Task: estimate the DFT-PBEsol result for AgP3O6 in P2/m.
Answer: harmonic average of the effective mass of holes over crystal directions 1.062 m0

Q: What does DFT-r2SCAN give for monoclinic RbTlPdF₃Br in Pm, monoclinic (remark: doubtful)?
A: The harmonic average of the effective mass of holes over crystal directions is 2.460 m0.

Q: What does DFT-r2SCAN give for tetragonal Cs₂PbH₄ in I4/mmm, tetragonal?
A: The harmonic average of the effective mass of holes over crystal directions is 0.035 m0.

Q: What does DFT-PBEsol give for cubic cesium silver bismuth bromide (Cs₂AgBiBr₆) in Fm3̄m, cubic (P = 1 GPa)?
A: The harmonic average of the effective mass of holes over crystal directions is 0.325 m0, the shear modulus (VRH average) is 11.09 GPa, the modulus of elasticity (Hill average) is 29.85 GPa, the elastic stiffness coefficient c11 is 57.11 GPa and the elastic stiffness coefficient c12 is 19.77 GPa.
In the lab, Cs2AgBiBr6 (Fm-3m) at ambient pressure shows a Young's modulus of 22.6 GPa, a C11 of 40.2 GPa (single crystal, 293 K, Brillouin light scattering) and a C12 of 17.63 GPa (single crystal, inelastic X-ray scattering).

Task: estimate the r²SCAN+D4 result for trigonal lithium aluminum disulfide (LiAlS₂) in P3m1, trigonal.
Answer: harmonic average of the effective mass of holes over crystal directions 0.887 m0

Task: estimate the MVS result for hexagonal NaAgTe in P6₃/mmc, hexagonal.
Answer: harmonic average of the effective mass of holes over crystal directions 0.277 m0

Q: What does OFR2 give for orthorhombic ordered Al₀.₈Ga₀.₂N in Immm, orthorhombic?
A: The harmonic average of the effective mass of holes over crystal directions is 0.666 m0.

Task: estimate the DFT (LDA) result for rhombohedral ordered PbS₀.₈Se₀.₂ in R3m, rhombohedral.
Answer: harmonic average of the effective mass of holes over crystal directions 0.546 m0